Calculated properties

crystal	space group	system	method	remark	theoretical band gap Eg [eV]	experimental value
RbKCdO2	I4mm	(110) surface, 5.6 Å film	DFT (PBEsol)	-	1.9	-
MoCu4	I4/mmm	-	HISS	-	0.0	-
Hf3Cu4SiGe	P-6	-	rSCAN	-	0.0	-
La4YGa5 (101)	P4/mmm	14.4 Å film	r2SCAN+SOC	-	0.0	-
MgCu2Zn4 (10-11)	R-3m	10.8 Å film	WC	-	0.0	-
AgTeF6	Fm-3m	-	HSE06 hybrid DFT	-	0.0	-
Pu2Pt	Pnma	-	r2SCAN meta-GGA	-	0.0	-
Ta4Co5 (100)	I4/mmm	16.0 Å film	HSE06 hybrid DFT	-	0.0	-
RbMnVCl6	P312	(11-20) surface, 9.5 Å film	DFT (PBEsol)	doubtful: the gap is so narrow that the bands may be crossed or inverted	0.0	-
PtNi4Cu4	I4/mmm	-	HSE03	-	0.0	-
YSc3Ru6Ni2	R3m	-	DFT (PBEsol)	-	0.0	-
TiRuIrAl	F-43m	-	HSE12s	-	1.0	-
NaLiZnTe2	P3m1	-	DFT-LDA	-	0.7	-
WMoS2Se2	C2/m	sheet, 1 layer	r2SCAN+D3(BJ)	-	1.7	WMoS2Se2 (alloy, P63/mmc): optical gap = 1.74 eV (nanostructure, UV-Vis absorbance)
Ti3Ru4Al	-	slab cut parallel to the (100) plane, about 9 Å thick ({110} on the underlying cubic axes), with Ga for the outermost Al	HSE06 hybrid DFT	-	0.0	-
Mg2BrI3	Pm	nanosheet, 3 layers	HSE06+D3	-	4.6	-
La3NiSi3 (010)	Imm2	4.3 Å film	HSE06 hybrid DFT	-	0.0	-
Ag2ClBr (110)	Fmm2	8.1 Å film	TASK	-	3.5	-
PdAu2In6	Immm	-	DFT (PBEsol)	-	0.0	-
La2Ni2Ga (100)	Cmmm	9.8 Å film	HSE06 hybrid DFT	-	0.0	-
Ti2VSe6	C2/m	-	PBEsol+DMFT	-	0.0	-
Zn2Ga3Al3	Immm	-	DFT (PBEsol)	-	0.0	-
Sc3ZnN	Cmcm	-	HSE06 hybrid DFT	-	0.0	-
Zr2BrCl3I4	P1	-	r2SCAN0	-	4.2	-
LaFeF6 (001)	Fm-3m	12.8 Å film	DFT (PBEsol)	-	0.6	-
Zr3O	P6322	-	HSE06 hybrid DFT	-	0.0	-
TlHfSe2Cl (100)	P21/m	8.2 Å film	WC	-	1.5	-
Ca4Mg4Si3Ge	I4mm	-	evGW0@r2SCAN	doubtful	0.6	-
Li2AgI3	Cmc21	-	HSE06@PBE	-	4.2	-
IrCo6Ni5	Immm	(001) surface, 10.4 Å film	r2SCAN meta-GGA	-	0.0	-
Hf3N	P6322	(11-20) surface, 5.5 Å film	r2SCAN meta-GGA	-	0.0	-
GeSiCSn (100)	Pmm2	9.0 Å film	HSE06 hybrid DFT	-	0.0	-